Calculated properties

rev-vdW-DF2 predicts that the niobium phosphide NbP in No. 109 has an elastic constant C44 of 104.2 GPa, a Poisson's ratio (Hill average) of 0.257, a longitudinal speed of sound in a polycrystal of 7.234 km/s, a transverse speed of sound in a polycrystal of 4.135 km/s and an elastic Debye temperature of 543.1 K. Measurements on it find a C44 of 109 GPa (tetragonal non-centrosymmetric, single crystal, 77 K, ultrasound pulse-echo). PET-OMat-S (machine-learned potential) predicts that the gold silver iodide AuAgI2 in No. 160 has an elastic constant C44 of 4.94 GPa, a Poisson's ratio (Hill average) of 0.405, a longitudinal speed of sound in a polycrystal of 2.441 km/s, a transverse speed of sound in a polycrystal of 0.975 km/s and an elastic Debye temperature of 100.1 K. PET-MAD-S 1.6+D3(BJ) (machine-learned potential) gives the cadmium zinc chloride Cd2ZnCl6 in No. 164 an elastic constant C44 of 7.05 GPa and a Poisson's ratio (Hill average) of 0.298. PET-OMat-S (machine-learned potential) predicts that the Ta-W-Mo compound Ta3WMo3 in No. 160 has an elastic constant C44 of 94.64 GPa, a Poisson's ratio (Hill average) of 0.342, a longitudinal speed of sound in a polycrystal of 4.895 km/s, a transverse speed of sound in a polycrystal of 2.400 km/s and an elastic Debye temperature of 313.6 K. PBEsol predicts that Ga2AlP2Sb in P3m1 has an elastic constant C44 of 34.93 GPa, a Poisson's ratio (Hill average) of 0.270, a Vickers hardness (empirical estimate) of 5.764 GPa, a longitudinal speed of sound in a polycrystal of 5.346 km/s, a transverse speed of sound in a polycrystal of 3.003 km/s and an elastic Debye temperature of 350.4 K. SevenNet-0 (machine-learned potential) gives the sodium tantalum niobium oxide Na2TaNbO6 in No. 146 an elastic constant C44 of 40.46 GPa, a Poisson's ratio (Hill average) of 0.299, a longitudinal speed of sound in a polycrystal of 5.677 km/s, a transverse speed of sound in a polycrystal of 3.038 km/s and an elastic Debye temperature of 436.5 K. SevenNet-0 (machine-learned potential) predicts that the lanthanum cobalt gold silicide La2Co3AuSi4 in No. 115 has an elastic constant C44 of 45.31 GPa. SevenNet-0 (machine-learned potential) gives Hg3S2Te in P3m1 an elastic constant C44 of 6.90 GPa, a Poisson's ratio (Hill average) of 0.397, a longitudinal speed of sound in a polycrystal of 2.665 km/s, a transverse speed of sound in a polycrystal of 1.103 km/s and an elastic Debye temperature of 119.3 K. PET-MAD-S 1.6 (machine-learned potential) predicts that PbSSeZn in No. 156 has an elastic constant C44 of 2.69 GPa and a Poisson's ratio (Hill average) of 0.292. MACE-MPA-0 (machine-learned potential) predicts that the Ni-Ru compound NiRu in No. 123 (on the lattice of NiFe) has an elastic constant C44 of 228.2 GPa, a Poisson's ratio (Hill average) of 0.341, a longitudinal speed of sound in a polycrystal of 7.912 km/s, a transverse speed of sound in a polycrystal of 3.886 km/s and an elastic Debye temperature of 577.5 K. PET-OMat-S (machine-learned potential) gives the Ti-Mo-Cu compound Ti3Mo3Cu7 in No. 160 an elastic constant C44 of 58.71 GPa, a Poisson's ratio (Hill average) of 0.369, a longitudinal speed of sound in a polycrystal of 5.199 km/s, a transverse speed of sound in a polycrystal of 2.368 km/s and an elastic Debye temperature of 331.9 K. SevenNet-l3i5 (machine-learned potential) gives MnCo4Ni3 in P-4m2 an elastic constant C44 of 132.9 GPa, a Poisson's ratio (Hill average) of 0.268, a longitudinal speed of sound in a polycrystal of 5.675 km/s, a transverse speed of sound in a polycrystal of 3.194 km/s and an elastic Debye temperature of 474.4 K.